{"compound": "monoclinic Ga₂O₃(100) slab", "system": "11.9 Å film", "observed": "bulk Ga2O3 (β, C2/m): optical gap 4.7 eV (single crystal, (100) face, UV transmission)", "method": "revPBE+D3(BJ)", "theoretical band-gap energy [eV]": 2.32}
{"compound": "Li₃Ga₂AlO₆(010) slab", "space_group": "#12", "system": "8.6 Å film", "method": "HSE06@PBE", "theoretical band-gap energy [eV]": 4.35}
{"compound": "NaNO₂(010) slab", "space_group": "#44", "system": "8.1 Å film", "observed": "bulk NaNO2 (Imm2): optical gap 3.14 eV (293.15 K, optical absorption edge)", "method": "PBE0@PBE", "theoretical band-gap energy [eV]": 4.54}
{"compound": "HfGeSi₄N₈", "space_group": "#6", "method": "HSE06@PBE", "theoretical band-gap energy [eV]": 4.24}
{"compound": "PbF2", "space_group": "P212121", "observed": "PbF2 (Fm-3m): band gap 5.84 eV (298 K, reflectance)", "method": "PBE", "theoretical band-gap energy [eV]": 4.24}
{"compound": "Sn₂GeHfO₈", "space_group": "#47", "method": "r²SCAN", "theoretical band-gap energy [eV]": 2.03}
{"compound": "KSbO3", "space_group": "R-3", "system": "(10-11) surface, 18.2 Å film", "method": "PBE0", "theoretical band-gap energy [eV]": 5.04}
{"compound": "stishovite (SiO2)", "space_group": "P42/mnm", "observed": "optical gap 8.75 eV (single crystal, 290 K, optical absorption threshold)", "method": "HSE06@PBE", "theoretical band-gap energy [eV]": 7.51}
{"compound": "orthorhombic AgInS₂", "observed": "band gap 2.01 eV (10 K, photoluminescence)", "method": "SCAN", "theoretical band-gap energy [eV]": 0.89}
{"compound": "ordered Hf₀.₅Zr₀.₅O₂(010) slab", "space_group": "#11", "system": "3.6 Å film", "method": "PBE0@PBE", "theoretical band-gap energy [eV]": 6.30}
{"compound": "SnSb₂Te₄", "space_group": "#166", "method": "rev-vdW-DF2", "remark": "doubtful: the gap is so narrow that the bands may be crossed or inverted", "theoretical band-gap energy [eV]": 0.07}
{"compound": "NbRu₂Al(110) slab", "space_group": "#123", "system": "6.6 Å film", "method": "PBE", "theoretical band-gap energy [eV]": 0.00}
{"compound": "SrHfCO", "space_group": "R3m", "system": "(11-20) surface, 6.9 Å film", "method": "HSE06@PBE", "theoretical band-gap energy [eV]": 1.50}
{"compound": "1T-HfSe2", "space_group": "P-3m1", "system": "sheet, 3 layers", "observed": "bulk HfSe2 (P-3m1): band gap 1.31 eV (20 K, transmittance and thermoreflectance)", "method": "HSE06@PBE", "theoretical band-gap energy [eV]": 1.15}
{"compound": "CaCdBr₄", "space_group": "#12", "system": "isolated sheet, 2 layers", "method": "PBE+D3(BJ)", "theoretical band-gap energy [eV]": 3.26}
{"compound": "Sc₃PO₇", "space_group": "#160", "method": "GW (G0W0 from PBE)", "theoretical band-gap energy [eV]": 7.51}